Simulation summary

wolframite-type MnMoO4 (P2/c) was studied in G₀W₀@HSE06, where its minimum direct quasiparticle gap within a single spin channel (G_0W_0, HSE06 starting point) equals 2.98 eV, its exchange splitting of the conduction band minimum from G0W0 on top of HSE06 equals 0.00 eV, its HSE06+G0W0 band gap equals 2.85 eV and its exchange splitting of the valence band maximum from G0W0 on top of HSE06 equals 0.00 eV.

The (0001) facet of calcium magnesium nitride CaMg₂N₂ (P3̄m1, no. 164) was studied in r2SCAN, where its E_vac − E_VBM equals 3.23 eV.

Within HSE06, the potassium nickel oxide K₂NiO₂ (I4/mmm, no. 139) is found to have a theoretical band gap of 4.00 eV.

Within r2SCAN+rVV10, Ga8BiAs7 (F-43m) is found to have a shear elastic modulus of 43.3 GPa and a Young's modulus E of 108 GPa.

The (110) facet of Fe₁₃Rh₃ intermetallic (P4/mmm, no. 123) was studied in r2SCAN, where its surface energy σ equals 2.43 J/m^2.

The (102) surface of GdCoC (P42/mmc) was studied in r2SCAN, where its work function equals 3.47 eV.

Dy2CuGe4O12 (P-1) was studied in HSE06 (remark: 4f levels left out), where its theoretical band gap equals 4.32 eV.

Within HSE06, the strontium hafnium oxide Sr₃Hf₂O₇ (Ccce, no. 68) is found to have a theoretical band gap of 5.69 eV.

Hg2P2O7·2H2O (P-1) was studied in r2SCAN+rVV10, where its bulk modulus equals 48 GPa.

Within vdW-DF-cx, BeSnSb2 (I-42d) is found to have a V/N of 27.8 A^3/atom.

The (010) facet of Rb₂NaAu₇ intermetallic (Cmmm, no. 65) was studied in r2SCAN, where its work function equals 3.50 eV.

Within r2SCAN, NaCdVO4 (Cmcm) is found to have a formation energy from the elements of -2.20 eV/atom.

ZrBe₂ intermetallic (P6/mmm, no. 191) was studied in r2SCAN, where its density equals 4.43 g/cm³, its energy of cohesion equals 4.61 eV/atom and its density of states at the Fermi level equals 0.559 per eV per atom. In experiments on it, the density is 4.429 g/cm³ (X-ray density).

The (130) facet of tantalum aluminum carbide Ta₃AlC (Cmcm, no. 63) was studied in r2SCAN, where its work function equals 4.55 eV.

The (131) facet of hafnium zirconium nitride HfZr₅N₆ (C2/m, no. 12) was studied in r2SCAN, where its work function equals 2.15 eV.

Within r2SCAN, η-Mn₃N₂(112) is found to have a surface energy σ of 1.54 J/m^2.

Tl2Ni(H2P2O7)2·2H2O (P-1) was studied in r2SCAN+U+rVV10 (remark: the magnetic order is undecided), where its largest site-resolved magnetic moment equals 1.74 μ_B, its net magnetization equals 0.07 T and its energy of the lowest non-ferromagnetic order relative to the ferromagnetic state equals 0.0 meV per magnetic atom.

B2 ScIr(211) was studied in r2SCAN, where its work function equals 3.49 eV.

the lithium yttrium oxide Li₅YO₄ (P2/m, no. 10) was studied in AFQMC on cohesion (with the RPA's size correction), where its AFQMC atomization energy per atom equals 4.831 eV/atom and its correlation share of E_coh equals 33 %.

the aluminum tin oxide Al₂SnO₅ (Pnnm, no. 58) was studied in r2SCAN, where its density equals 4.19 g/cm³, its formation energy with respect to competing phases equals 224 meV per atom and its energy of cohesion equals 5.63 eV/atom.

Within the RPA on formation and cohesion (on r2SCAN's orbitals), the hafnium zirconium nitride Hf₃ZrN (C2/m, no. 12) (remark: from hcp Zr) is found to have an ACFDT-RPA formation energy of -0.766 eV/atom.

Within r2SCAN, Mn₂Sn intermetallic (P6₃/mmc, no. 194) is found to have a V/N of 17.8 A^3/atom. Measurements on Mn2Sn (P63/mmc) find a volume of 15.23 Å³/atom (diffraction).

Within r2SCAN, half-Heusler VRuSb is found to have a maximum longitudinal piezoelectric stress coefficient of 3.02 C/m2, a largest d_33 over all crystal orientations of 30.0 pC/N, a maximum longitudinal piezoelectric voltage coefficient of 53.0 mV m/N, a largest shear piezoelectric strain constant of 52.0 pC/N, a hydrostatic charge constant (d_h) of 0.0 pC/N and a max. k_t² of 8.0 %.

the hafnium cobalt germanide HfCoGe₂ (P4/nmm, no. 129) was studied in r2SCAN, where its V/N equals 15.8 A^3/atom.